trigonal Al1 As1 In2 P2 [P-3m1]
functional: PET-MAD-S 1.6 (machine-learned potential)
remark: without LO-TO splitting
highest-frequency Γ mode without LO–TO splitting: 273 1/cm

tetragonal Cu1 Ga3 Sb2 Te2 [P-4m2]
functional: PBEsol
remark: doubtful
κ<sub>L</sub>,c(300 K): 13.85 W/m·K

tetragonal Mg1 N1 Sc1 Ti2 [P4/mmm]
functional: PBEsol
room-temperature resistivity: 28 μΩ-cm

monoclinic Ba1 Mg2 Sb4 Sr3 [Cm]
functional: PBEsol
calculated band gap: 0.8 eV

rhombohedral N1 S1 Y2 [R3m]
functional: r2SCAN
enthalpy of formation: -2.1 eV per atom

rhombohedral Rb1 S2 Y1 [R-3m]
functional: LDA
volume per atom: 26 Å^3/atom
experiment: volume 26.95 Å³/atom (302 K, diffraction)

orthorhombic germanium monosulfide [Cmc2<sub>1</sub>]
functional: PBEsol on HSE06 bands with spin–orbit coupling
isotropically averaged electron mobility μ<sub>e</sub> at 300 K: 142.7 cm² V⁻¹ s⁻¹
hole mobility μ<sub>h</sub> at 300 K (averaged over directions): 113.5 cm² V⁻¹ s⁻¹
experiment: GeS (orthorhombic, Pnma): hole mobility 90 cm²/(V s)

tetragonal Co4 Ni1 Pd1 Y6 [I4/mmm]
functional: r2SCAN
a-axis lattice constant: 4.825 Å
unit cell dimension c: 20.36 Å
calculated density: 6.545 g/cc
average nearest-neighbor distance: 2.929 Å
shortest bond length from Pd to its first coordination sphere: 2.972 Å
maximum first-shell bond length around palladium: 2.972 Å

monoclinic Al2 Ga1 In1 P2 Sb2 [Pm], fixed InAl<sub>2</sub>GaAs<sub>2</sub>Sb<sub>2</sub> cell
functional: HISS
calculated minimum vertical band gap: 0.999 eV

rhombohedral Ag1 F2 Rb1 [R-3m]
functional: PBEsol
B<sub>0</sub>: 18 GPa

cubic As1 N3 Y4 [Pm-3m]
functional: PET-OMat-S (machine-learned potential)
remark: doubtful: the cell and its end members may not have kept one structure
alloy formation enthalpy from the Fm-3m parent compounds YN and YAs: 397.8 meV per atom

rhombohedral Br2 Ca1 Hg1 [R-3m]
functional: HSE06
calculated band gap: 3.8 eV

monoclinic Ag3 Cu1 Ni1 [Cm], pressurized to 4 GPa
functional: PBEsol
remark: without LO-TO splitting
highest-frequency Γ mode without LO–TO splitting: 217 1/cm

tetragonal Cs1 In1 Se2 [I-4m2], fixed CsInTe<sub>2</sub> cell
functional: r2SCAN
remark: without LO-TO splitting
highest-frequency Γ mode without LO–TO splitting: 186 1/cm

orthorhombic Cd2 Mg2 Se5 Zn1 [Imm2]
functional: PBEsol
calculated band gap: 1.2 eV

hexagonal Ag3 Al1 B8 [P6/mmm]
functional: PBEsol
volume per atom: 10 Å^3/atom

NaLuTe2 [R-3m]
functional: r2SCAN
effective mass of electrons: 0.44 m₀

orthorhombic Nb1 Pt2 [Immm]
functional: PET-OMat-S (machine-learned potential)
volume per atom: 16 Å^3/atom
experiment: volume 15.60 Å³/atom (diffraction)

rhombohedral arsenic triselenide [R-3m], ε<sub>biax</sub> = +3.6% in the (0001) plane
functional: PET-OMAD-S+D3(BJ) (machine-learned potential)
elastic strain energy: 14.67 meV per atom
average of the two in-plane principal stresses (tension taken as positive): 2.938 GPa

monoclinic Cd4 Pb2 S1 Se3 Te2 [C2]
functional: PBEsol
lowest Γ-point phonon frequency excluding acoustic modes (imaginary reported as negative): 17.67 1/cm

AlN [F-43m]
functional: GW (G0W0@PBE)
calculated band gap: 4.7 eV
experiment: band gap 5.34 eV (zincblende)

rhombohedral Ag6 Ca3 Ge2 Sr1 [R3m]
functional: r2SCAN+SOC
DOS near E<sub>F</sub> (about ±0.4 eV): 0.421 states/eV per atom

AgBO2 [Cc]
functional: MGGAC
effective mass of electrons: 0.85 m₀

Hf3ZrN4 [P4/mmm]
functional: MACE-MPA-0 (machine-learned potential)
remark: without LO-TO splitting
highest-frequency Γ mode without LO–TO splitting: 464 1/cm

monoclinic Po1 Se4 Te1 [P2/m], under +5.4% shear between [100] and [010]
functional: B3PW91
calculated minimum vertical band gap: 0.946 eV

orthorhombic Al1 B2 N3 [Cmc2<sub>1</sub>], ε<sub>biax</sub> = +3% in the (001) plane
functional: PET-OMat-S (machine-learned potential)
mean κ<sub>lat</sub> (T = 300 K): 53.76 W/m·K
lattice thermal conductivity (κ<sub>xx</sub> + κ<sub>yy</sub> + κ<sub>zz</sub>)/3 at 300 K with one isotope per element: 55.47 W/m·K

cubic Re4 Sc1 Ti1 [F-43m]
functional: r2SCAN
volume per atom: 17 Å^3/atom

orthorhombic Ir1 Si1 Y2 [Amm2]
functional: AM05
calculated band gap: 0.0 eV

BiSbO4 [I41/a]
functional: PBEsol
remark: doubtful: the cell is unstable against strain in DFT
elastic tensor component C<sub>11</sub>: 192.3 GPa
elastic tensor component C<sub>12</sub>: 151.4 GPa
elastic tensor component C<sub>13</sub>: 79.33 GPa
elastic tensor component C<sub>33</sub>: 166.2 GPa
elastic tensor component C<sub>44</sub>: 22.76 GPa

monoclinic Al3 As1 Ga1 P2 Sb1 [Cm]
functional: LDA
alloy formation enthalpy from the R3m parent compounds GaAl<sub>3</sub>P<sub>3</sub>Sb and GaAl<sub>3</sub>As<sub>3</sub>Sb: 2.455 meV per atom
m<sub>h</sub>* (harmonic average over directions): 0.231 m₀
highest Γ-point phonon frequency of the simulation cell: 409.4 1/cm

chalcopyrite silver aluminum sulfide [I-42d]
functional: HSE06
volume per atom: 21 Å^3/atom
experiment: volume 20.80 Å³/atom (diffraction)

Nb3MoS8 [R3m], +1.5% biaxial strain in the (0001) plane
functional: r2SCAN+D3(BJ)
remark: without LO-TO splitting
highest-frequency Γ mode without LO–TO splitting: 395 1/cm